DFT-PBE run on YSc2AlN4 [I4/mmm] finished: ΔHf = -1.5 eV per atom
DFT-PBE run on Mg2Cd3STe4 [Cm] finished: ΔHf = -0.7 eV per atom
PBE+D3(BJ) run on V3NbS4Se4 [P-6m2] finished: ΔHf = -0.9 eV per atom
MACE-MPA-0 (machine-learned potential) run on ReTe2 [P-3m1] (remark: doubtful: it includes the strain energy of another functional's geometry) finished: ΔHf = 0.3 eV per atom
PW91 run on C3Si3N8 [Pm] (remark: doubtful: it includes the strain energy of another functional's geometry) finished: ΔHf = -0.1 eV per atom
DFT (LDA) run on ordered W0.5Mo0.5O3 [P4mm] finished: ΔHf = -2.4 eV per atom
SevenNet-0 (machine-learned potential) run on Sr2SnZrO6 [P4/mmm] finished: ΔHf = -2.7 eV per atom
DFT (r2SCAN) run on Ge3Hf3N8 [Pm] (remark: doubtful: it includes the strain energy of another functional's geometry) finished: ΔHf = -0.8 eV per atom
DFT (LDA) run on WNbS3Te [P-6m2] (remark: doubtful: it includes the strain energy of another functional's geometry) finished: ΔHf = -0.9 eV per atom
PBE+D3 run on InGa6As2Sb5 [R3m] finished: ΔHf = -0.2 eV per atom
DFT-PBE run on GaNbGe2 [P63mc] finished: ΔHf = 0.2 eV per atom
AM05 run on MnNiO2 [P3m1] (remark: doubtful: it includes the strain energy of another functional's geometry) finished: ΔHf = -0.8 eV per atom
DFT (r2SCAN) run on NiPtAl5 [R3m] (remark: doubtful: it includes the strain energy of another functional's geometry) finished: ΔHf = -0.3 eV per atom
DFT-PBE run on FeCoNi2B4 [Cm] finished: ΔHf = -0.3 eV per atom
DFT (LDA) run on Zr3NbMo2N6 [Cm] (remark: doubtful: it includes the strain energy of another functional's geometry) finished: ΔHf = -1.4 eV per atom
PET-OMat-S (machine-learned potential) run on AgInS2 [R3m] finished: ΔHf = -0.4 eV per atom
MS2 run on Ge11Si [Cm] (remark: doubtful: it includes the strain energy of another functional's geometry) finished: ΔHf = 0.0 eV per atom
DFT-PBEsol run on ordered ZnS0.8Te0.2 [R-3m] finished: ΔHf = -0.5 eV per atom
DFT-PBEsol run on GaAlO3 [Pnma] finished: ΔHf = -2.5 eV per atom
PET-OMat-S (machine-learned potential) run on ordered W0.5Mo0.5N [Pmm2] finished: ΔHf = -0.3 eV per atom
DFT-PBEsol run on ordered Cd0.25Mg0.75F2 [C2/m] finished: ΔHf = -3.2 eV per atom
rSCAN run on MgCd2Se3 [I-4m2] (remark: doubtful: it includes the strain energy of another functional's geometry) finished: ΔHf = -1.0 eV per atom
DFT-PBEsol run on K4BiPCl12 [R-3m] finished: ΔHf = -1.3 eV per atom
DFT-PBEsol run on PbSi3O8 [C2] finished: ΔHf = -2.3 eV per atom
PET-OMat-S (machine-learned potential) run on PtCu3 [Pmmm] finished: ΔHf = -0.1 eV per atom [measured: PtCu3 (Pm-3m): formation enthalpy -43.19 kJ/mol (powder, direct synthesis calorimetry)]
LAK run on TiCrI6 [R3] (remark: doubtful: it includes the strain energy of another functional's geometry) finished: ΔHf = -0.9 eV per atom
DFT (r2SCAN) run on ordered ZnSe0.8Te0.2 [I-4m2] (remark: doubtful: it includes the strain energy of another functional's geometry) finished: ΔHf = -0.8 eV per atom
DFT-PBEsol run on CdCoO2 [R3m] (remark: not the ground state; doubtful: it includes the strain energy of another functional's geometry) finished: ΔHf = -0.7 eV per atom
MACE-MPA-0 (machine-learned potential) run on Pd2Ni2GeSi3 [Pm] finished: ΔHf = -0.5 eV per atom
DFT (LDA) run on TiWAgCu [P4mm] (remark: doubtful: it includes the strain energy of another functional's geometry) finished: ΔHf = 0.2 eV per atom
SevenNet-0+D3(BJ) (machine-learned potential) run on Sr2CaTeO6 [C2/m] finished: ΔHf = -2.5 eV per atom
DFT-PBEsol run on ordered Hf0.4Zr0.6S2 [C2/m] (remark: doubtful: it includes the strain energy of another functional's geometry) finished: ΔHf = -1.5 eV per atom